First-principles data

In experiments on ZnSc2S4 (Fd-3m), a = 10.483 Å (spinel). At the SCAN level, spinel ZnSc2S4 shows a lattice constant a of 10.470 Å. When Ru (P63/mmc) is measured, the volume is 13.57 Å³/atom (diffraction). At the vdW-DF2 level, ruthenium shows a volume of 14.9 Å³ per atom. Measurements on MgB2 (P6/mmm) find a = 3.085, c = 3.518 Å (hexagonal AlB2-type, single crystal, single-crystal X-ray diffraction). According to r2SCAN0, AlB2-type MgB2 (P6/mmm) has a lattice constant a of 3.070 Å and a lattice constant c of 3.485 Å. Experimentally, MnNi (tetragonal, P4/mmm) has an ordered moment of 4 μB (for Mn, 0 K). According to revTPSS, tetragonal MnNi (P4/mmm) has a spin moment of Mn of 3.08 μB and a spin moment of Ni of 0.00 μB.